Calculated properties

Measurements on HgSe (F-43m) find a bulk modulus of 51.66 GPa (ultrasonic elastic constants). We ran r²SCAN on cinnabar-type mercury selenide and found that its bulk modulus is 16 GPa.
When strontium platinum selenide (Sr₂PtSe) (#123) is calculated with RPA@r²SCAN, the formation energy is -1.51 eV/atom.
We ran PET-OMAD-S (machine-learned potential) on the Cd-Sn-Pb-Bi compound Cd₂SnPbBi₄ (#82) and found that its volume is 38.2 Å³/atom.
When NiS (P63/mmc) is measured, the volume is 13.71 Å³/atom (300 K, diffraction). When α-nickel(II) sulfide (#194) is calculated with BLYP, the volume is 14.4 Å³/atom.
When CdHg₃TeSe₃ (#8) is calculated with HISS, the hole mass (harmonic mean over directions) is 0.112 m_e and the energy of mixing from CdHg3Se4 and CdHg3Te4 in the I-42m structure is 7.910 meV/atom.
When HfS3 (monoclinic ZrSe3-type, P21/m) is measured, the smallest direct gap is 2.3 eV (nanostructure, UV-vis-NIR absorption). When hafnium trisulfide (HfS₃) (#11) (-1.5% uniaxial strain along [010]) is calculated with optB88-vdW, the calculated smallest direct gap is 1.113 eV.
We ran PET-MAD-S 1.6 (machine-learned potential) on potassium strontium mercury antimonide (KSrHgSb) (#216) and found that its volume is 33.3 Å³/atom.
Measurements on AlNi (Pm-3m) find a volume of 11.96 Å³/atom (diffraction). When the Al-Ni compound AlNi (#65) is calculated with PBEsol, the volume is 13.7 Å³/atom.
When the V-Ir-Ni compound VIr₂Ni₂ (#12) is calculated with HSE06, the shear modulus (Hill average) is 125.0 GPa, the Young's modulus (Hill average) is 328.9 GPa, the Poisson's ratio (Hill average) is 0.315, the longitudinal speed of sound in a polycrystal is 5.584 km/s, the transverse speed of sound in a polycrystal is 2.900 km/s and the elastic Debye temperature is 418.0 K.
When cesium potassium mercury telluride (CsKHgTe) (#216) is calculated with WC, the calculated band gap is 1.90 eV.
When Li2TiCl6 (R-3) is calculated with rev-vdW-DF2 (remark: without LO-TO splitting), the highest zone-center phonon is 379 cm-1.
In the lab, Cs2NaLuCl6 (Fm-3m) shows a formation enthalpy of -2390 kJ/mol (ideal cryolite (elpasolite), cubic, single crystal, 298 K, solution calorimetry with thermochemical cycle). We ran r²SCAN on Cs₂NaLuCl₆ double perovskite (#225) and found that its formation energy is -2.45 eV/atom.
When BeMg₄SSe₄ (#160) is calculated with PET-OMat-S (machine-learned potential), the formation energy is -1.14 eV/atom.
When rubidium potassium chloride (RbKCl₂) (#225) is calculated with SOGGA, the volume is 27.7 Å³/atom.
When VWCN (Amm2) is calculated with r²SCAN (remark: doubtful), the electron-phonon coupling constant λ is 0.093 and the electrons' mean free path at 300 K is 24.18 nm.
As measured, unstrained TaCo3 (α, Cu3Au type, Pm-3m) has a = 3.647 Å (metastable phase, X-ray diffraction) and a density of 12.25 g/cm³ (X-ray density, metastable phase, X-ray diffraction). When gamma′-TaCo₃ (+1.6% biaxial strain in the (111) plane) is calculated with r²SCAN, the lattice constant a is 3.629 Å, the density is 12.44 g/cm³, the mean distance to the nearest neighbour is 2.545 Å, the shortest distance from Ta to its first shell of neighbours is 2.545 Å, the longest distance from Ta to its first shell of neighbours is 2.587 Å and the strain normal to the (111) plane is -0.851 %.
When MgGa2Se4 (I-42m) is calculated with EV93, the mean electronic relative permittivity is 5.877 and the long-wavelength refractive index (mean over directions) is 2.424.
We ran MACE-MPA-0 (machine-learned potential) on hafnium zirconium niobium nitride (HfZr₃Nb₄N₄) (#107) and found that its shear modulus (Hill average) is 92.98 GPa, its Young's modulus (Hill average) is 245.5 GPa, its elastic constant C11 is 394.1 GPa, its elastic constant C12 is 140.9 GPa, its elastic constant C13 is 142.8 GPa and its elastic constant C33 is 407.6 GPa.
When Au₃SeF₂ (#71) is calculated with PBEsol, the volume is 17.9 Å³/atom.
When Ag₂ZnSiS₄ (#82) (+0.8% uniaxial strain along [110]) is calculated with PBEsol, the volume is 20.2 Å³/atom.
We ran Hartree-Fock+SOC on the Os-Ga compound OsGa₃ (#136) (+2.4% biaxial strain in the (001) plane, other dimensions held) and found that its calculated smallest direct gap is 6.104 eV.
When molybdenum dinitride (MoN₂) (#194) (at 10 GPa) is calculated with HSE06, the calculated smallest direct gap is 1.705 eV.
When NaHI₂ (#140) is calculated with r²SCAN, the static dielectric constant is 26.7.
We ran r²SCAN on Ga₆NP₄As (#156) (remark: without LO-TO splitting) and found that its highest zone-center phonon is 587 cm-1.